Calculated properties

MACE-MPA-0 (machine-learned potential) gives rhombohedral In₂HgBa₂O₆ in R-3m a formation enthalpy of -1.55 eV per atom. DFT-PBEsol predicts that hexagonal Ir₆NbBaSi₄ in P6/mmm has a formation enthalpy of -0.43 eV per atom. Experiment gives WN (δ, WC-type, P-6m2) a formation enthalpy of -24.5 kJ/mol (298 K). DFT-PBE gives WN in C2/m a formation enthalpy of -0.29 eV per atom. MACE-MPA-0 (machine-learned potential) predicts that tetragonal PCoS₃ in P4mm (remark: doubtful: it includes the strain energy of another functional's geometry) has a formation enthalpy of 0.19 eV per atom. WC predicts that rhombohedral BiRu₂LaO₆ in R32 (remark: doubtful: it includes the strain energy of another functional's geometry) has a formation enthalpy of -1.56 eV per atom. DFT-PBEsol gives BaZrTe3 in P63/mmc (remark: doubtful: it includes the strain energy of another functional's geometry) a formation enthalpy of -1.23 eV per atom. revPBE gives Y2MnSe4 in Fd-3m (remark: doubtful: it includes the strain energy of another functional's geometry) a formation enthalpy of -1.46 eV per atom. MACE-MPA-0 (machine-learned potential) gives orthorhombic ordered NiIn₀.₅Al₁.₅ in Fmm2 a formation enthalpy of -0.35 eV per atom. Measurements on FePt (P4/mmm) find a formation enthalpy of -45.9 kJ/mol (give or take 0.02). DFT-PBEsol predicts that rhombohedral iron platinum in R-3m has a formation enthalpy of -0.09 eV per atom. As measured, Bi2O3 (P21/c) has a formation enthalpy of -571 kJ/mol, or -1.18 eV/atom (298 K). DFT (LDA) gives cubic bismuth(III) oxide in Fd-3m (remark: doubtful: it includes the strain energy of another functional's geometry) a formation enthalpy of -1.41 eV per atom. MACE-MPA-0 (machine-learned potential) predicts that monoclinic ordered Cd₀.₅Zn₀.₅Se in Cm has a formation enthalpy of -0.66 eV per atom. DFT-PBE predicts that rhombohedral Co₃MoGeSi₃ in R3 has a formation enthalpy of -0.34 eV per atom. PET-OMAD-S+D3(BJ) (machine-learned potential) predicts that InGa3NAs3 in Pmm2 has a formation enthalpy of -0.19 eV per atom. DFT-PBEsol gives orthorhombic Zn₃Pt₃As₂ in Pmm2 a formation enthalpy of -0.16 eV per atom. DFT-PBEsol gives SrZrZn4Si4 in P4mm (remark: doubtful: it includes the strain energy of another functional's geometry) a formation enthalpy of -0.16 eV per atom. DFT-PBEsol predicts that monoclinic ordered VGe₀.₂₅Si₁.₇₅ in C2 has a formation enthalpy of -0.51 eV per atom. PET-OMAD-S (machine-learned potential) predicts that trigonal ordered W₀.₁₂₅Mo₀.₈₇₅N in P3m1 has a formation enthalpy of -0.61 eV per atom. DFT-PBEsol gives cubic TaFeLaKO₆ in F-43m a formation enthalpy of -2.53 eV per atom. When YAlO3 (perovskite, Pnma) is measured, the formation enthalpy is -1813.4 kJ/mol (298 K). DFT-PBEsol predicts that cubic perovskite yttrium orthoaluminate has a formation enthalpy of -3.34 eV per atom. DFT-PBEsol gives monoclinic HgCd₃S₃Se in Pm a formation enthalpy of -0.50 eV per atom. DFT-PBEsol predicts that tetragonal BiGeSbTe₄ in I-4m2 has a formation enthalpy of -0.02 eV per atom. MACE-MPA-0 (machine-learned potential) predicts that tetragonal PbSb in I-4m2 has a formation enthalpy of 0.05 eV per atom. LAK gives tetragonal ordered GeSe₀.₅Te₀.₅ in P4/mmm a formation enthalpy of 0.09 eV per atom. DFT-PBEsol gives La2PtGeO6 in R-3 a formation enthalpy of -2.23 eV per atom. DFT-PBEsol predicts that cubic Cr₄ZnCoO₈ in F-43m has a formation enthalpy of -1.76 eV per atom. PBE+D3(BJ) predicts that hexagonal MoTiTe₂Se₂ in P-6m2 has a formation enthalpy of -0.64 eV per atom. DFT-r2SCAN gives orthorhombic magnesium silicon phosphide in Pna2₁ (remark: doubtful: it includes the strain energy of another functional's geometry) a formation enthalpy of -0.52 eV per atom. DFT-PBEsol predicts that cubic FeK₃F₆ in Fm-3m has a formation enthalpy of -2.55 eV per atom. DFT-r2SCAN predicts that wurtzite Si₀.₅Ge₀.₅ in P6₃mc (remark: doubtful: it includes the strain energy of another functional's geometry) has a formation enthalpy of 0.04 eV per atom. Measurements on ZnTiO3 (R-3) find a formation enthalpy of -309.1 kcal/mol (298 K). MACE-MPA-0+D3(BJ) (machine-learned potential) gives LiNbO3-type zinc metatitanate in R3c a formation enthalpy of -2.55 eV per atom. DFT-PBE predicts that tetragonal Pd₂NdAs₂ in I4/mmm has a formation enthalpy of -0.86 eV per atom. DFT-PBE predicts that monoclinic PdPt₃Si₄ in Pm has a formation enthalpy of -0.64 eV per atom.